Calculated properties

Within hybrid DFT (HSE06), gamma-lead tetragermanate is found to have a formation energy per atom of -1.6 eV per atom.
Within SCAN+rVV10, Ca5Pd [P-62m] is found to have a volume of 33 Å³/atom.
GeO₂ (germanium(IV) oxide) [I4/m, no. 87] was studied in DFT (r2SCAN) (remark: without LO-TO splitting), where its top zone-centre optical mode equals 836 cm-1. In the lab, GeO2 (rutile-type, P42/mnm) shows a highest zone-centre phonon of 873 cm⁻¹ (300 K, micro-Raman spectroscopy).
Pb2ZnO2Br2 [C2/m] (on the lattice of Pb2ZnO2I2) was studied in hybrid DFT (HSE06), where its theoretical band gap equals 3.4 eV.
Within DFT (r2SCAN), CSi₁₁ [P3m1, no. 156] is found to have a volume of 19 Å³/atom.
Within DFT-PBEsol, YInF4 [C2/c] is found to have a S-wave velocity of the polycrystalline material of 1.855 km/s and a θ_D from the mean sound velocity of 228.7 K.
Within PBEsol+DMFT, Na₃NbSe₄ [I-43m, no. 217] is found to have a largest lasting magnetic moment of any d shell in the paramagnetic regime of 0.024 μB and a maximum short-time (τ = 0) d-shell moment of 1.665 μB.
HfCuAl5 [P4/mmm] was studied in MS2, where its formation energy per atom equals -0.2 eV per atom.
Within AM05, InSbS [P21/m] (on the lattice of InAsS) is found to have an average DOS within approximately ±0.2 eV of the Fermi level of 0.271 states/eV per atom.
Cs2MoOBr5 [I4mm] (+1.5% biaxial strain in the (001) plane) was studied in AM05, where its magnetic moment per atom equals 0.1 μB/atom.
Within DFT-PBEsol, ZrPd₂In [P6₃/mmc, no. 194] is found to have a B_0 of 152 GPa.
LaAlTa₂O₈ [P2/m, no. 10] was studied in MACE-MPA-0 (machine-learned potential) (remark: without LO-TO splitting), where its top zone-centre optical mode equals 779 cm-1.
Pb4GeSn3 [P-43m] was studied in PET-OMat-S (machine-learned potential), where its formation energy per atom equals 0.2 eV per atom.
CaZnSiTe4 [I-4] was studied in DFT-PBEsol, where its theoretical band gap equals 1.4 eV.
Within DFT (LDA), ScCuAg [I4mm, no. 107] is found to have a theoretical band gap of 0.0 eV.
Within hybrid DFT (HSE06), BiNbO₄ (bismuth orthoniobate) [Cmc2₁, no. 36] (remark: doubtful) is found to have an effective mass of electrons of 0.91 m0.
Within hybrid DFT (HSE06), Y₃PdAg₂ [P-3m1, no. 164] (fixed Y₃PdZn₂ cell) is found to have an average DOS within approximately ±0.2 eV of the Fermi level of 0.523 states/eV per atom.
HfW2S6 [P-31m] was studied in rVV10, where its formation energy per atom equals -0.9 eV per atom.
HfSnO₄ [P2₁/m, no. 11] was studied in DFT (r2SCAN), where its theoretical band gap equals 3.5 eV.
Ba₃InO [Pm-3m, no. 221] was studied in SevenNet-l3i5 (machine-learned potential), where its polycrystalline shear modulus in the Voigt-Reuss-Hill approximation equals 13.49 GPa, its E_VRH equals 34.78 GPa, its elastic modulus C11 equals 45.26 GPa, its elastic modulus C12 equals 18.56 GPa, its elastic modulus C44 equals 13.58 GPa and its Voigt-Reuss-Hill Poisson ratio ν_VRH equals 0.289.
Within MACE-MPA-0 (machine-learned potential), HgBe₃STe₃ [Amm2, no. 38] is found to have a B_0 of 62 GPa.
Within r2SCAN50, Sb₃AsO₄F₄ [P1, no. 1] is found to have a theoretical band gap of 7.0 eV.
Ag3LuBr6 [R3] was studied in hybrid DFT (HSE06), where its theoretical band gap equals 3.3 eV.
Li₂Ba₂ZrSe₅ [C2/m, no. 12] was studied in rSCAN (remark: doubtful: it includes the strain energy of another functional's geometry), where its formation energy per atom equals -1.9 eV per atom.